Q: What does PET-MAD-S 1.6 (machine-learned potential) give for In2CN (space group No. 123)?
A: The bulk elastic modulus is 158 GPa.

Task: estimate the DFT-r2SCAN result for ScZn2Ge2 (space group No. 139).
Answer: calculated VBM–CBM gap 0.00 eV

Task: estimate the DFT-r2SCAN result for Ta3WMo2 (space group Amm2) (-2.25% uniaxial strain along [010]).
Answer: density of electronic states g(E) within roughly 0.2 eV on either side of the Fermi level 0.705 states/eV per atom, strain energy 6.066 meV atom⁻¹ and uniaxial stress (tension positive) -4.408 GPa

Q: What does AM05 give for cubic CuRh2O4 (under uniaxial strain of +0.75% in the [110] direction)?
A: The maximum atom-resolved spin moment is 0.139 μ_B.
As measured, unstrained CuRh2O4 (tetragonally distorted spinel, I41/amd) has an ordered moment of 0.56 μB (powder, for Cu, 4 K, neutron scattering).

Q: What does r2SCAN+D3(BJ) give for HfPtSe4 (space group P2/m) (at 8 GPa) (remark: doubtful)?
A: The density of electronic states g(E) within roughly 0.2 eV on either side of the Fermi level is 0.053 states/eV per atom.

Q: What does DFT-r2SCAN give for CaVF7 (space group No. 11)?
A: The maximum atom-resolved spin moment is 0.000 μ_B.

Task: estimate the rSCAN result for NbCo (space group No. 221).
Answer: density of electronic states g(E) within roughly 0.4 eV on either side of the Fermi level 0.566 states/eV per atom and maximum atom-resolved spin moment 1.574 μ_B

Task: estimate the PET-MAD-S 1.6 (machine-learned potential) result for C54 TiSi2 (ε_biax = -1.6% in the (010) plane).
Answer: atomic volume 13.5 Å³/atom
When unstrained TiSi2 (Fddd) is measured, the volume is 14.14 Å³/atom (diffraction).

Q: What does DFT-PBEsol give for ordered Cd0.5Zn0.5Sc2O4 (space group No. 216) (at 20 GPa)?
A: The harmonic mean of the directional hole effective masses is 0.912 m0.

Task: estimate the DFT (LDA) result for ZrCl4 (space group No. 13) (ε_biax = -0.75% in the (010) plane).
Answer: strain energy 0.347 meV atom⁻¹ and average in-plane normal stress (+ tensile, − compressive) -0.308 GPa

Q: What does DFT-PBE give for VNb2N3 (space group Immm)?
A: The net magnetization is 0.20 μ_B/atom.

Task: estimate the DFT-r2SCAN result for fluorite-type CoSi2 (space group No. 225).
Answer: density of electronic states g(E) within roughly 0.2 eV on either side of the Fermi level 0.319 states/eV per atom and avg. Fermi velocity vF 7.970 10⁵ m/s